With BEEF-vdW, we obtain for CaTi2O5 [Pmmn, No. 59] a volume of 13.6 Å³ per atom.
Calculations on Ca2FeCo3Si2P2 [C2] (+2.4% biaxial strain in the (001) plane) with r²SCAN (remark: without LO-TO splitting) yield a highest zone-center phonon of 401 cm⁻¹.
With HISS, we obtain for Rb2InH5 [I4mm, No. 107] an electron effective mass of 0.70 electron masses.
Calculations on Al2Ge2O7 [C2/m, No. 12] with B3LYP+SOC yield a calculated smallest direct gap of 6.067 eV.
With LDA, we obtain for Na2PtI6 [R-3, No. 148] (-1.5% uniaxial strain along [11-20]) a calculated band gap of 0.99 eV.
With HSE06, we obtain for YIn2Te2S2 [Cm, No. 8] a volume of 28.8 Å³ per atom.
With r²SCAN, we obtain for Cs2Pb2O3 [I213] a mean electronic relative permittivity of 4.274, a long-wavelength refractive index (mean over directions) of 2.067 and a birefringence (extraordinary less ordinary index) of 0.000.
With SevenNet-0 (machine-learned potential), we obtain for VCu2 [P6/mmm] an elastic constant C44 of 53.79 GPa, a Poisson's ratio (Hill average) of 0.320, a longitudinal speed of sound in a polycrystal of 5.705 km/s, a transverse speed of sound in a polycrystal of 2.935 km/s and an elastic Debye temperature of 424.9 K.
With MACE-MPA-0 (machine-learned potential), we obtain for AgAlGeSeS3 [P1, No. 1] a transverse speed of sound in a polycrystal of 2.067 km/s and an elastic Debye temperature of 239.4 K.
Calculations on BaAuO4 [P-1, No. 2] with PBEsol (remark: doubtful: it relaxed to a cell whose proportions differ from the given one's by over 8%) yield a static dielectric constant of 11.6.
With MACE-MPA-0 (machine-learned potential), we obtain for NbAu3 [P4/nmm] (remark: doubtful: the cell is unstable against strain in DFT) an elastic constant C44 of 42.39 GPa and a Poisson's ratio (Hill average) of 0.417.
Calculations on AlN [P42/mnm, No. 136] (+1% biaxial strain in the (110) plane) with r²SCAN (remark: without LO-TO splitting) yield a highest zone-center phonon of 820 cm⁻¹. Experimentally, AlN (F-43m) has a highest zone-centre phonon of 646 cm⁻¹ (film, infrared spectroscopic ellipsometry).
Calculations on RbO2Cl [Cmcm, No. 63] with r²SCAN yield a lowest optical phonon at the zone centre (negative if imaginary) of 26.25 cm⁻¹, a mean electronic relative permittivity of 2.453 and a long-wavelength refractive index (mean over directions) of 1.566.
Calculations on Zr3W2 [I4/mmm, No. 139] with PBEsol yield a density of states within about 0.2 eV of the Fermi level of 1.517 states/eV per atom, a shear modulus (Hill average) of 36.83 GPa, a Young's modulus (Hill average) of 101.3 GPa, an elastic constant C11 of 197.0 GPa, an elastic constant C12 of 120.8 GPa and an elastic constant C13 of 102.4 GPa.
With r²SCAN, we obtain for Sc3TiIr4 [P4/mmm, No. 123] (remark: doubtful) an electron-phonon coupling constant λ of 0.271.
Calculations on CuAgBr2Cl2 [C2, No. 5] with rVV10 (remark: not the ground state) yield a formation energy of -0.57 eV per atom.
Calculations on Mn2BiS [C2/m, No. 12] with LDA yield a magnetic moment of 2.09 μB per atom.
With MACE-MPA-0 (machine-learned potential), we obtain for Cd4SnSiO8 [I-4, No. 82] a volume of 15.3 Å³ per atom.
With rVV10, we obtain for TiWS2Te2 [P-6m2, No. 187] (remark: without LO-TO splitting) a highest zone-center phonon of 345 cm⁻¹.
With LDA, we obtain for Al3BP2As2 [Pmm2, No. 25] a formation energy of -0.29 eV per atom.
Calculations on Ba4Tl3InBi2As2 [Cm, No. 8] with MACE-MPA-0+D3(BJ) (machine-learned potential) yield a bulk modulus of 32 GPa.
With PBEsol+SOC, we obtain for Cd2MnTe3 [P63mc, No. 186] (remark: not the ground state) a largest spin moment on one atom of 4.295 μB and a largest orbital moment on one atom, in size of 0.020 μB.
With PBEsol, we obtain for InAl5AsSb5 [P3m1, No. 156] a transverse speed of sound in a polycrystal of 2.535 km/s and an elastic Debye temperature of 273.6 K.
With PET-OMat-S (machine-learned potential), we obtain for CuRhPt2Al4 [P4mm] a formation energy of -0.79 eV per atom.
Calculations on Cd2CoSn [P63/mmc, No. 194] with MACE-MPA-0 (machine-learned potential) yield a shear modulus (Hill average) of 31.86 GPa, a Young's modulus (Hill average) of 84.42 GPa, an elastic constant C11 of 130.1 GPa, an elastic constant C12 of 80.08 GPa, an elastic constant C13 of 46.83 GPa and an elastic constant C33 of 121.0 GPa.
With GLLB-SC, we obtain for NbFeSb half-Heusler (-3% biaxial strain in the (001) plane) a calculated band gap of 1.09 eV. When unstrained NbFeSb (F-43m) is measured, the band gap is 0.51 eV (at an unstated temperature, from high-temperature transport measurements).
Calculations on gamma-Mg2GeO4 (+2% biaxial strain in the (001) plane, other dimensions held) with HSE06+BSE yield a refractive index at 589 nm with excitons of 1.863. Experimentally, unstrained Mg2GeO4 (spinel, Fd-3m) has a refractive index of 1.768 (at 589 nm).
With PBEsol+D3(BJ), we obtain for AlAsSnSe [P3m1, No. 156] (remark: doubtful: it relaxed to a cell whose proportions differ from the given one's by over 8%) a lowest optical phonon at the zone centre (negative if imaginary) of 53.05 cm⁻¹.
Calculations on Sn2TiS3Se3 [P3m1, No. 156] (at 2 GPa) with OFR2 yield a calculated band gap of 0.35 eV.
Calculations on Be2HgZnSe4 [P3m1, No. 156] with PBEsol+D3(BJ) yield a hole mass (harmonic mean over directions) of 0.242 m_e.
With WC, we obtain for ScCuNiSn [F-43m] a formation energy of -0.52 eV per atom.
With TASK, we obtain for InGa2P3 [I-4m2, No. 119] a calculated band gap of 2.33 eV.